Simulation summary

SiC2N4 [Pn-3m]; mBJ; calculated minimum direct band gap 5.876 eV
Mg6PbO8 [Fm-3m]; DD-PBE0; calculated minimum direct band gap 4.801 eV
rhombohedral Ni₃Al₃Si [R3̄m, rhombohedral]; PET-OMat-S (machine-learned potential); B0 147 GPa
CaZnGe2O6 [R-3]; MACE-MPA-0 (machine-learned potential); average volume per atom 13 A^3/atom [lab value: CaZnGe2O6 (C2/c): volume = 12.01 Å³/atom (298 K, diffraction)]